Simulation summary

Bi$_4$As$_2$Se$_3$ [P$\bar{3}$m1], -0.75% uniaxial strain parallel to [1$\bar{1}$00]; r2SCAN+D3(BJ); energy difference ΔE with respect to the unstrained lattice 0.409 meV atom⁻¹; uniaxial stress (+ tensile, − compressive) -0.605 GPa
SnIn$_2$Pd$_4$Ca [R$\bar{3}$m]; SOGGA; cell volume per atom 17.8 Å³ per atom
Au$_6$PdMg [I4/mmm]; r2SCAN meta-GGA (remark: doubtful: two programs disagree under PBEsol); index of refraction n for 589 nm light 1.645; index of refraction n for 193 nm light 1.391
KGdSSe [R3m]; MACE-MPA-0 (machine-learned potential) (remark: without LO-TO splitting); maximum zone-center phonon frequency (no LO-TO splitting) 221 cm^-1
Pd$_4$Pt$_3$Fe$_4$Mn [Pmmm]; r2SCAN meta-GGA (remark: not the ground state); polycrystalline longitudinal sound velocity 4.762 km s⁻¹; S-wave velocity of the polycrystalline material 2.371 km s⁻¹; elastic-constant Debye temperature T$_D$ 326.6 K
LiCu$_2$Au [I$\bar{4}$m2]; r2SCAN meta-GGA; E$_{form}$ -0.18 eV/atom
antiperovskite AlLu$_3$C; r2SCAN meta-GGA; density 8.857 g/cc; mean NN distance 2.560 Å; cell length a 4.728 Å; average distance from the Al site to its 12 nearest neighbors 3.343 Å
Fe$_7$Mn [I4/mmm]; PET-OMat-S (machine-learned potential); B$_0$ 147 GPa
RbMnAs [P4/nmm]; DFT-LDA (remark: doubtful: this method may have relaxed the cell to another structure than the given one); cell volume per atom 27.9 Å³ per atom [experiment: volume 26.02 Å³/atom (diffraction)]
ordered Hf$_2$NiAs$_{0.75}$P$_{0.25}$ [Cm], (001) plane strained biaxially by +1.5%, remaining dimensions unchanged; DFT (PBEsol); mean density of states in a window of roughly ±0.4 eV centred on E$_F$ 0.684 states/eV per atom; energy difference ΔE with respect to the unstrained lattice 9.131 meV atom⁻¹; average in-plane normal stress (+ tensile, − compressive) 5.627 GPa
ZnSiP$_2$ (zinc silicon phosphide) [Pna2$_1$], +1.5% uniaxial strain parallel to [100]; MS2; photon energy at which the absorption coefficient reaches 10 μm⁻¹ 2.971 eV; reflectance at 589 nm 29.84 %; index of refraction n for 589 nm light 3.408; extinction coefficient at 589 nm 0.001; index of refraction n for 193 nm light 1.727; extinction coefficient at 193 nm 2.679 [experiment: unstrained ZnSiP2 (I-42d): refractive index 3.06 (at 900 nm, in the basal plane, 300 K)]
Ru12Al2Ga [I4/m]; r2SCAN meta-GGA; cell length a 6.023 Å; c 11.33 Å; density 10.80 g/cc; mean NN distance 2.647 Å
Y2Si2O7 [P21/m]; r2SCAN meta-GGA; cell volume per atom 12.9 Å³ per atom [experiment: volume 12.79 Å³/atom (diffraction)]
RhLuNaSb [P4$_2$22]; HSE06 hybrid DFT; calculated E$_g$ 0.00 eV
RhVTi [P2/c], at 20 GPa; HSE06 hybrid DFT; mean density of states in a window of roughly ±0.4 eV centred on E$_F$ 0.595 states/eV per atom
LuScSi [I4/mmm]; HSE06 hybrid DFT; calculated E$_g$ 0.00 eV
Zn$_7$Pt [Fm$\bar{3}$m]; DFT (PBEsol) (remark: without LO-TO splitting); maximum zone-center phonon frequency (no LO-TO splitting) 216 cm^-1
B4P3Bi [Amm2]; DFT-LDA (remark: doubtful: the gap is so narrow that the bands may be crossed or inverted); calculated E$_g$^dir 0.381 eV
TiV$_2$Se$_4$Te$_2$ [P$\bar{6}$m2]; rev-vdW-DF2; total magnetic moment per atom 0.19 μ_B/atom
WZrSrO$_6$ [P312]; DD-r2SCANH; calculated E$_g$ 6.03 eV
Y$_4$AsP$_2$Se [P2/m]; PET-MAD-S 1.6 (machine-learned potential); cell volume per atom 23.6 Å³ per atom
NbTaZnPb$_3$O$_9$ [P3m1]; r2SCAN meta-GGA; hole conductivity effective mass (directional harmonic mean) 0.797 m_e
FrMnAs [P4/nmm]; DFT (PBEsol); calculated E$_g$ 0.00 eV
PdCo$_4$Mn$_3$ [P$\bar{4}$m2]; PET-OMat-S (machine-learned potential); E$_{form}$ 0.06 eV/atom